{"formula": "Sr2GaNbO6", "sg": "P4/mmm", "case": "on the lattice of Sr2ScNbO6", "experiment": "unstrained Sr2GaNbO6 (I4/m): band gap = 3.8 eV (powder, diffuse reflectance)", "xc": "AM05", "computed E_g^dir [eV]": 1.533}